DFT results

In the lab, CsK2Sb (Fm-3m) shows an ionisation energy of 1.9 eV (film, photoemission threshold). In the lab, CsK2Sb (cubic, Fm-3m) shows an electron affinity of 1.1 eV (p-type photocathode). We ran r²SCAN+D3 on a (111) slab of cubic cesium potassium antimonide and found that its semilocal ionisation energy is 1.86 eV and its semilocal electron affinity is 0.11 eV.
As measured, the (0001) surface of MoTe2 (P63/mmc) has an ionisation energy of 4.9 eV ((0001) face, photoemission). As measured, MoTe2 (P63/mmc) has an electron affinity of 4.14 eV (film, 5.6 nm, UPS valence edge combined with the Tauc gap). We ran r²SCAN+rVV10 on the (0001) surface of MoTe2 [P63/mmc] (against: TiO2) and found that its semilocal ionisation energy is 4.70 eV and its semilocal electron affinity is 4.08 eV.
We ran r²SCAN+rVV10 on the (1114) surface of Zn4Se3F2 [I41/amd] and found that its semilocal ionisation energy is 6.46 eV and its semilocal electron affinity is 4.21 eV.
We ran r²SCAN+rVV10 on the (001) surface of Ba2Ta2O7 [I4/mmm] and found that its semilocal ionisation energy is 3.45 eV and its semilocal electron affinity is 0.70 eV.